First-principles data

Formula; Space group; Case; Theory; Remark; Result; lab value
CTe2; P4_2/mnm; -; optB88-vdW; without LO-TO splitting; ω_max(Γ) 1048 1/cm; -
Al3CuIrNiY3; P-62m; -; SevenNet-0 (machine-learned potential); -; "transverse wave speed c_T in a polycrystalline solid 1.821 km/s; Debye temperature from elastic constants 229.4 K"; -
Ba2PbTe3; P-3m1; -1% biaxial strain in the (0001) plane; DFT-r2SCAN; -; electron effective mass m* 0.29 mₑ; -
CdCl2H8N4; C2/m; -; DFT-PBEsol; -; "threshold energy for strong absorption (10 per micrometer) 5.102 eV; 589 nm reflectivity 9.253 %; index of refraction at 589 nm 1.874; k (589 nm) 0.000; index of refraction at 193 nm 2.246; k (193 nm) 0.727"; -
CaO6Pd2Sr; Amm2; -; LAK; doubtful; electron effective mass m* 1.22 mₑ; -
C8H18N2Te4; C2/m; -; r2SCAN+D3(BJ); -; electron effective mass m* 1.00 mₑ; -
L10 FeNi; P4/mmm; +2.4% uniaxial strain along [001]; DFT (LDA); -; magnetic moment 1.52 μB per atom; unstrained Fe0.5Ni0.5 (alloy, Fm-3m): saturation moment per atom 1.69 μB (experimental value quoted from Swartzendruber et al.)
C5Mo2Si2Ti; P3m1; -; DFT (LDA); -; average DOS within approximately ±0.2 eV of the Fermi level 0.577 states/eV per atom; -
MoN4Na2Sn; I-4; -; DD-RSH-CAM; -; calculated bandgap energy 3.41 eV; -
C3Ti2W2; R3m; -; MACE-MPA-0 (machine-learned potential); -; volume 11.2 Å³/atom; -
1T-Se2Sn; P-3m1; +0.75% biaxial strain in the (10-10) plane; r2SCAN+D3(BJ); -; calculated bandgap energy 0.89 eV; unstrained Se2Sn (CdI2 type (C6), P-3m1): band gap 1.0 eV (indirect)
O2RbSm; R-3m; +0.75% uniaxial strain along [0001]; DFT-HSE06; -; calculated bandgap energy 0.00 eV; -